PBEsol run on Rb2Cd2OSe2 (C2/m) finished: mean electronic relative permittivity = 5.189, long-wavelength refractive index (mean over directions) = 2.278
PBEsol run on MgLa2SnO6 (R-3, rhombohedral), under uniaxial strain of +1.6% in the [0001] direction finished: lowest optical phonon at the zone centre (negative if imaginary) = -62.79 cm⁻¹, mean electronic relative permittivity = 4.670, long-wavelength refractive index (mean over directions) = 2.161, birefringence (extraordinary less ordinary index) = -0.078
rVV10 run on ZnAsS3 (C2/m, monoclinic) finished: volume = 22 Å³/atom
PET-MAD-S 1.6 (machine-learned potential) run on CsLiGeF6 (P312, trigonal) (remark: without LO-TO splitting) finished: highest zone-center phonon frequency = 604 cm-1
r2SCAN run on BeO (I4/m, tetragonal) finished: lowest optical phonon at the zone centre (negative if imaginary) = 249.5 cm⁻¹, mean lattice thermal conductivity at 300 K = 100.5 W/(m K), lattice thermal conductivity across the c axis at 300 K = 86.90 W/(m K), lattice thermal conductivity along the c axis at 300 K = 127.6 W/(m K), mean lattice thermal conductivity at 300 K with a single isotope of each element = 100.8 W/(m K); vs observed: BeO (P63mc): thermal conductivity 240 W/(m K) (298 K), thermal conductivity 210 W/(m K) (300 K); BeO (bromellite, P63mc): thermal conductivity 370 W/(m K) (in the basal plane)
MACE-MPA-0 (machine-learned potential) run on CuInSiSe4 (I-4, tetragonal) finished: volume = 26 Å³/atom
PBEsol run on cubic spinel ZnGa2O4 (remark: without LO-TO splitting) finished: highest zone-center phonon frequency = 682 cm-1; vs observed: highest zone-centre phonon 706 cm⁻¹ (powder, Raman)
PET-MAD-S 1.6+D3(BJ) (machine-learned potential) run on ordered Cd0.8Zn0.2Te (R3m, rhombohedral) finished: volume = 33 Å³/atom
MN15-L run on NaBaHgBi (F-43m, cubic) finished: mean electron effective mass = 0.18 m_e
evGW0@r2SCAN run on BaAu2SiTe3Se (P1, triclinic), under uniaxial strain of +0.8% in the [100] direction finished: theoretical band gap = 1.7 eV
r2SCAN run on Ga2SiTe (I-42d, tetragonal) (remark: doubtful: two programs disagree under PBEsol) finished: lattice thermal conductivity along the c axis at 300 K = 11.90 W/(m K), mean lattice thermal conductivity at 300 K with a single isotope of each element = 12.32 W/(m K)
HSE06 run on Sc4As3Se (Cmmm, orthorhombic) finished: lowest optical phonon at the zone centre (negative if imaginary) = 105.6 cm⁻¹